compound & symmetry & case & method & result & expt. \\
\hline
magnesium diselenite & Pbcn & - & hybrid DFT (HSE06) & high-frequency dielectric constant 3.25; lowest optical phonon frequency at Γ 58 cm⁻¹; highest Γ-point phonon frequency including LO–TO splitting 939 cm⁻¹ & - \\
Tl2SeCl6 & Fm-3m & - & G₀W₀@r²SCAN (with r²SCAN's spin-orbit coupling added) & minimum vertical band gap from one-shot GW with spin-orbit coupling 4.04 eV; computed E$_{g}$,dir − E$_{g}$ (G0W0+SOC) 0.25 eV & - \\
K$_{2}$Sn$_{2}$O$_{3}$ & R32 & - & DFT (r2SCAN) & computed energy gap 1.38 eV & - \\
RbIBrCl & P2$_{1}$/m & - & r²SCAN+rVV10 & computed energy gap 2.13 eV & - \\
InGeTe$_{3}$ & R$\bar{3}$ & - & HSE06+D3 & E$_{form}$ -0.24 eV atom⁻¹ & - \\
bismuth(I) fluoride & P$\bar{3}$m1 & - & DFT (r2SCAN) & computed minimum direct energy gap 0.45 eV & - \\
Tl$_{2}$Sb & I4/mmm & - & DFT (r2SCAN) & calculated density 9.48 g/cm^3; energy relative to the most stable decomposition products 63 meV atom⁻¹; atomisation energy per atom 2.21 eV atom⁻¹; N(E$_{F}$) 0.31 per eV per atom & - \\
MgPtIn2 & Fm-3m & - & DFT (r2SCAN) & lowest principal plasma energy 6.03 eV; flat-surface solar absorptance 30 %; −ε′/ε″ (633 nm) 0.46; reflectance (633 nm) 66 % & - \\
LiMgGaSn & P4mm & - & DFT (r2SCAN) & calculated density 4.61 g/cm^3; energy relative to the most stable decomposition products 116 meV atom⁻¹; atomisation energy per atom 2.54 eV atom⁻¹; N(E$_{F}$) 0.29 per eV per atom & - \\
SrCa$_{2}$Bi$_{2}$ & P$\bar{3}$m1 & - & DFT (PBEsol) & E$_{form}$ -0.91 eV atom⁻¹ & - \\
Ra$_{2}$SrBr$_{6}$ & P$\bar{6}$ & - & r²SCAN+rVV10 & calculated density 5.53 g/cm^3; energy relative to the most stable decomposition products 25 meV atom⁻¹; atomisation energy per atom 4.04 eV atom⁻¹ & - \\
SrCu$_{2}$Si$_{2}$ & I4/mmm & - & r²SCAN+rVV10 & average volume per atom 17.1 Å³ per atom & volume = 17.64 Å³/atom (diffraction) \\
FeAsTe & P2$_{1}$/c & - & DFT (r2SCAN) & E$_{form}$ -0.12 eV atom⁻¹ & - \\
PaRuGa$_{2}$ & Cmcm & - & DFT (r2SCAN) & net magnetization 0.00 μB/atom & - \\
Cs$_{2}$MnVBr$_{6}$ & Fm$\bar{3}$m & - & hybrid DFT (HSE06) & largest atomic magnetic moment 4.57 μ_B; magnetization 0.30 T; energy advantage of parallel spin alignment over the best alternative arrangement 5 meV per magnetic atom & - \\
Cs4(N3)3Br & Im-3 & - & DFT (r2SCAN) & highest Γ-point phonon frequency without LO–TO splitting 2092 cm⁻¹; wavenumber of the most intense Raman band in the 120–400 cm⁻¹ region 125 cm⁻¹; absolute Raman efficiency of the dominant line in the 120–400 cm⁻¹ window 969.0 10⁻⁹ per cm and steradian; total Raman dS/dΩ (non-LO modes, 120–400 cm⁻¹) 1025.7 10⁻⁹ per cm and steradian; area of the most intense Raman band in the 120–400 cm⁻¹ range as a percentage of the full-spectrum area 89 % & - \\
Sr$_{3}$Ir$_{4}$In$_{4}$ & I$\bar{4}$3m & - & DFT (r2SCAN) & average volume per atom 24.6 Å³ per atom & - \\
Cs2Si2Se5 & C2/c & - & r²SCAN+rVV10 & average volume per atom 33.0 Å³ per atom & - \\
monoclinic wolframite scandium orthoniobate & - & - & hybrid DFT (HSE06) & computed minimum direct energy gap 5.20 eV & optical gap = 4.8 eV (from a fit with excitons, not a Tauc plot, at room temperature, by diffuse reflectance, on a powder) \\
Tl5Se2I & I4/mcm & - & r²SCAN+rVV10 & maximum eigenvalue of the hole effective-mass tensor 0.51 m0; VB1–VB2 splitting at the VBM 0.07 eV; minimum interband spacing to the next-higher band over near-edge electron states 0.03 eV; minimum splitting between the top two valence bands near the VBM 0.01 eV; heavier-carrier mean m* 0.36 m0 & - \\
sulvanite copper niobium sulfide & - & - & r²SCAN+rVV10 & net magnetization 0.00 μB/atom & - \\
IrTeI & C2/m & temperature: 300 & Boltzmann equation in r²SCAN+rVV10 & κ$_{l}$,avg (300 K, phonon BTE, r2SCAN) 10.25 W/mK; r2SCAN BTE phonon thermal conductivity κ$_{ph}$ in the direction of poorest heat conduction at 300 K 1.27 W/mK; Wigner coherence term as a fraction of the total lattice thermal conductivity at 300 K (r2SCAN, Boltzmann transport) 0.0 % & - \\
BeZr$_{3}$N$_{4}$ & R3m & wavelength: 633, thickness: 10 & DFT (r2SCAN) & lowest principal plasma energy 0.53 eV; optical transmission window width above the lowest-energy plasmon 0.29 eV; reflectance (633 nm) 65 %; −ε′/ε″ (633 nm) 0.59; CIE L* 82; a* (+ red, − green) -4 & - \\
LiBaP & P$\bar{6}$m2 & - & r²SCAN+rVV10 & net magnetization 0.00 μB/atom & - \\
MgTiO2(OH)2 & Pm & - & DFT (r2SCAN) & average volume per atom 8.5 Å³ per atom & - \\
LuCoC2 & P4/nmm & - & DFT (PBEsol) & resistivity ρ at 300 K 17.0 uOhm cm & - \\
GeAsSe & Pnna & - & hybrid DFT (HSE06) & computed minimum direct energy gap 2.38 eV & - \\
Mg2Au2Al & I4mm & - & DFT (r2SCAN) & E$_{form}$ -0.45 eV atom⁻¹ & - \\
AcPd$_{2}$Cd$_{2}$ & I4/mmm & - & DFT (r2SCAN) & calculated density 9.63 g/cm^3; atomisation energy per atom 3.40 eV atom⁻¹; N(E$_{F}$) 0.439 per eV per atom & - \\
Li2MgPt2Al3 & P-4m2 & - & r²SCAN, from the optical spectrum & plasma frequency of the Drude term 6.76 eV & - \\
cobalt(III) oxide hydroxide & R3m & - & r²SCAN+rVV10, at 0 K, by one route & spontaneous polarization 26.2 μC/cm2 & - \\
GdSbO$_{2}$Br$_{2}$ & P4mm & - & r²SCAN+rVV10 & quadrupole coupling eQV_zz of ¹²¹Sb 4.31 mm/s & - \\